DFT results

formula	symmetry	system	theory	mean atomic volume [Å^3/atom]	observed
CdHgZnS3	Imm2	-	Stillinger-Weber (force field)	23.1	-
Cd3F2Br2Cl2	Fmmm	-	PET-OMAD-S+D3(BJ) (machine-learned potential)	27.4	-
molybdenum diarsenide (MoAs2)	C2/m	-	PBE	17.2	MoAs2 (C2): volume 16.77 Å³/atom (diffraction)
HgVAl4Se8	F-43m	-	PBE	23.1	-
CsCu3S2	P-3m1	-1.5% uniaxial strain along [1-100]	PET-MAD-S 1.6 (machine-learned potential)	26.9	-
RuCo3PdSi10	Cm	12 GPa	PET-OMAD-S (machine-learned potential)	12.6	-
HgZn4S5	R3m	-	Stillinger-Weber (force field)	20.8	-
312 MAX phase Ti3C2Ge	-	+1.5% equibiaxial strain in (0001)	PBEsol	12.3	-